Calculated properties

According to DFT (r2SCAN), Ag2CdGeS4 in Pna21, #33 (remark: signs depend on the cell's orientation) has a SHG coefficient d33 of -23.8 pm/V, a SHG coefficient d31 of 9.72 pm/V and a SHG coefficient d32 of 6.65 pm/V.
At the r2SCAN+rVV10 level, Bi2Se3 in P-3m1 (at 300 K) shows a percentage ratio of third-order to harmonic forces under classical thermal sampling of 21, a four-phonon share of heat-carrying phonon scattering in per cent of 7 and a percentage of κ_lat carried by phonon coherences of 6.
In experiments on Cu2V2O7 (C2/c), the volume is 13.30 Å³/atom (diffraction). According to DFT (r2SCAN), ziesite (copper pyrovanadate) has an average volume per atom of 13.3 Å^3/atom.
According to DFT (r2SCAN), Y3Al5S12 in Ia-3d, #230 has a first moment of the normalized yttrium partial phonon density of states of 130 1/cm, a first moment of the normalized aluminum partial phonon density of states of 312 1/cm and a first moment of the normalized sulfur partial phonon density of states of 254 1/cm.